compound  symmetry  case  theory  remark  result  experimental value
GaCl  C2/m  neutral Cl-on-Ga antisite, 32-atom cell  LDA  doubtful  net spin magnetic moment per cell 0.000 μ_B  -
CaY2Te3  Immm  (010) surface, 9.2 Å film  PBEsol  -  surface energy 0.43 J/m²  -
Ni3Ta2  P4/nmm  vanadium replacing Ta (10-fold site), 1 in 16  PBEsol  -  mean density of states in a window of roughly ±0.4 eV centred on E_F 0.546 states/eV per atom  -
Li9Sb2As  Immm  -  GW (G0W0 from HSE06)  -  calculated E_g 1.43 eV  -
litharge (PbO)  -  point defect Ni_Pb, 1 in 16  r2SCAN+rVV10  doubtful  ΔE_sub 0.98 eV  -
MoWV2Si8  P2/m  point defect Sn_Si (next to 1 Mo, 5 Si, 2 V and 2 W), 1 in 16  r2SCAN  -  mean density of states in a window of roughly ±0.4 eV centred on E_F 0.322 states/eV per atom  -
MoTa2 (100)  C2/m  8.0 Å film  HSEsol  -  mean density of states in a window of roughly ±0.2 eV centred on E_F 0.817 states/eV per atom  -
LiMgN  F-43m  -  GW (G0W0 from r2SCAN)  -  calculated smallest direct gap 3.978 eV  LiMgN (alloy, Fm-3m): band gap 3.3 eV
AlFrPo2 (001)  C2/c  12.3 Å film  PBEsol  -  surface energy 0.30 J/m²  -
CoPt3  P4/mmm  (110) surface, 5.8 Å film  PBEsol  -  surface energy 2.42 J/m²  -
MgIrP  P21/c  (010) surface, 10.3 Å film  v2-sregTM  -  calculated E_g 0.00 eV  -
RbH2OF  Pnma  point defect Se_F, 1 in 8  r2SCAN+D3(BJ)-ATM  -  ΔE_sub 5.54 eV  -
In4GeS3  Pmmn  -  PBEsol  without LO-TO splitting  highest phonon wavenumber at q = 0 (without LO–TO splitting) 257 cm^-1  -
D019 Fe3Ge  P63/mmc  (10-11) surface, 12.0 Å film  PET-OMat-S (machine-learned potential)  -  surface energy 1.90 J/m²  -
MgNiSi  I4/mmm  neutral Si-on-Mg antisite, 30-atom cell, from the pure elements  HSE06  doubtful: it includes the strain energy of another functional's geometry  energy of formation 0.84 eV  -
CsTlF2  C2/m  (010) surface, 8.3 Å film  LDA  -  IP 5.51 eV  -
Y8InSe4  I4/m  (101) surface, 11.3 Å film  PBEsol  -  calculated E_g 0.00 eV  -
Cd3Zn5S8  Cm  -  MACE-MPA-0 (machine-learned potential)  -  mixing enthalpy with respect to P63mc ZnS and P63mc CdS 16.43 meV/atom  -
NiV8 (100)  I4/mmm  8.7 Å film  PBEsol  -  calculated E_g 0.00 eV  -
B11 AuTi  P4/nmm  point defect Zn_Au, 1 in 16  HSE06  -  mean density of states in a window of roughly ±0.4 eV centred on E_F 0.367 states/eV per atom  -
Al3MnBa  Pm-3m  point defect Ca_Ba, 1 in 8  r2SCAN+rVV10+SOC  -  ΔE_sub 0.05 eV  -
CuCaF5  C2/c  point defect O_F (site 1 of 3), 10% O  LDA  not the ground state  calculated width of the largest electronic gap close to E_F 5.130 eV; calculated electronic gap between occupied and empty levels 0.000 eV  -
MgSrH4 (010)  Cmc21  19.9 Å film  r2SCAN+rVV10  -  calculated E_g 3.21 eV  -
Sb2Se2Te  R-3m  point defect P_Sb, 1 in 14  r2SCAN+rVV10  -  ΔE_sub 0.72 eV  -
Ti2NbSb  P4/mmm  (110) surface, 12.2 Å film  r2SCAN+SOC  -  mean density of states in a window of roughly ±0.2 eV centred on E_F 0.819 states/eV per atom  -
GaAgSc  P-6m2  neutral point defect H_i, 36-atom cell, from the pure elements  r2SCAN+SOC  -  energy of formation 0.12 eV  -
Sn3Pb4Se2Te5  Cm  neutral point defect V_Te (site 3 of 5), 42-atom cell  r2SCAN  -  calculated width of the largest electronic gap close to E_F 0.277 eV; calculated electronic gap between occupied and empty levels 0.037 eV  -
Ag5Pt4  I4/mmm  -  PBEsol  -  formation energy per atom 0.03 eV per atom  -
GaNiRhMn (110)  F-43m  4.2 Å film  HSE03  -  mean density of states in a window of roughly ±0.2 eV centred on E_F 0.361 states/eV per atom; spin polarisation near the Fermi level 8.45 %; maximum local spin moment 4.353 μ_B  -
BaSrNCl  R3m  (11-20) surface, 3.9 Å film  PET-OMAD-S (machine-learned potential)  -  surface energy 0.41 J/m²  -
Zn2Sr2Sb2O  P63/mmc  neutral point defect Sr_i, 42-atom cell, from the pure elements  PBEsol+D3  doubtful: it includes the strain energy of another functional's geometry  energy of formation 1.03 eV  -
PtPd5GeSi2  Amm2  Cd substituting for Pd (site 3 of 3), 1 in 20  r2SCAN  -  ΔE_sub 1.10 eV  -